Calculated properties

According to mTASK, MgZnO2 (P3m1) (+4.5% uniaxial strain along [0001], other dimensions held) has a calculated smallest direct gap of 3.410 eV. Measurements on MgZnO2 (alloy, P63mc) find a band gap of 4.5 eV (film).
According to DFT-r2SCAN, monoclinic scandium vanadate (P2/c) (under uniaxial strain of -0.8% in the [010] direction) has a lowest optical phonon at the zone centre (negative if imaginary) of 84.45 cm⁻¹, a mean electronic relative permittivity of 6.045 and a long-wavelength refractive index (mean over directions) of 2.459.